We ran r2SCAN on Al substituting for Si (site 4 of 5) in Ta2W2Ge3Si5 (Pm) (20% Al) and found that its lattice constant a is 4.705 Å, its lattice constant b is 4.649 Å, its lattice constant c is 8.097 Å, its mean distance from the doped site to its 10 nearest neighbours is 2.715 Å and its change in volume per atom is 1.489 %.
We ran PBE+D3(BJ) on Sb substituting for Se (next to 3 Ti) in TiSnSe4 (P-3m1) (1 in 16) and found that its lattice constant a is 3.709 Å, its lattice constant c is 11.64 Å, its mean distance from the doped site to its 3 nearest neighbours is 2.866 Å and its change in volume per atom is -0.335 %.
We ran r2SCAN on Ac₂O₂BrCl (P4mm) and found that its lattice constant a is 4.279 Å and its lattice constant c is 7.403 Å.
When Y2AlPbSi2 (P-1) is calculated with PBEsol, the lattice constant a is 4.174 Å, the lattice constant b is 5.481 Å, the lattice constant c is 6.063 Å, the density is 6.074 g/cm³, the mean distance to the nearest neighbour is 2.782 Å and the mean distance from Pb to its 12 nearest neighbours is 3.145 Å.
We ran PBEsol on Cd2PCl (R3m) (under +2.4% of biaxial strain in the (0001) plane (on the ordered crystal's own axes)) and found that its lattice constant a is 4.392 Å and its lattice constant c is 20.09 Å.
When MgInAlO₄ (R3m) is calculated with PBE, the lattice constant a is 3.316 Å and the lattice constant c is 25.40 Å.
We ran r2SCAN+D3(BJ) on an iodine-for-selenium substitution (I_Se) (site 2 of 2) in Hf₂SSe₂Te (P3m1) (with 25% iodine) and found that its lattice constant a is 3.774 Å, its lattice constant c is 12.79 Å, its mean distance from the doped site to its 3 nearest neighbours is 2.925 Å and its change in volume per atom is 1.904 %.
We ran r2SCAN on Si substituting for Al (site 4 of 5) in InAl5As6 (P1) (1 in 10) and found that its lattice constant a is 4.074 Å, its lattice constant b is 6.645 Å, its lattice constant c is 10.67 Å, its mean distance from the doped site to its 4 nearest neighbours is 2.431 Å and its change in volume per atom is -0.200 %.
We ran PBE+D3(BJ) on W₂MoNbS₈ (P6̄m2) and found that its lattice constant a is 3.187 Å and its lattice constant c is 24.05 Å.
When an arsenic-for-phosphorus substitution (As_P) (site 1 of 3) in NaGe₃P₃ (Pmc2₁) (substituted fraction x = 1/12) is calculated with PBE, the lattice constant a is 3.682 Å, the lattice constant b is 8.463 Å, the lattice constant c is 10.63 Å, the mean distance from the doped site to its 3 nearest neighbours is 2.466 Å and the change in volume per atom is 0.759 %.
We ran r2SCAN on Si (Pm-3m) and found that its lattice constant a is 2.522 Å, its density is 2.906 g/cm³, its mean distance to the nearest neighbour is 2.522 Å and its mean distance from Si to its 6 nearest neighbours is 2.522 Å. In the lab, Si (cubic, Fd-3m) shows a density of 2.33 g/cm³ (298 K).
We ran PBE+D3(BJ) on VSSe (P3m1) and found that its lattice constant a is 3.216 Å, its lattice constant c is 17.53 Å, its density is 5.141 g/cm³, its mean distance to the nearest neighbour is 2.380 Å and its mean spacing of the layers is 5.843 Å.
When Se substituting for As in zinc-blende AlAs (F-43m) (1 in 16) is calculated with r2SCAN, the lattice constant a is 5.673 Å, the mean distance from the doped site to its 4 nearest neighbours is 2.563 Å and the change in volume per atom is -0.182 %.
When GeSi₃ (Cm) is calculated with r2SCAN, the lattice constant a is 13.97 Å, the lattice constant b is 3.885 Å, the lattice constant c is 6.373 Å and the β of the conventional cell is 96.68 °.
We ran r2SCAN on full-Heusler LiIrGa₂ and found that its lattice constant a is 6.030 Å, its density is 10.26 g/cm³, its mean distance to the nearest neighbour is 2.611 Å and its shortest distance between two atoms is 2.611 Å. When it is measured, a = 6.032 Å (295 K, powder X-ray diffraction).
We ran PBE on Sn₃Si₅Ge₈ (P1) and found that its lattice constant a is 4.117 Å, its lattice constant b is 7.119 Å and its lattice constant c is 14.30 Å.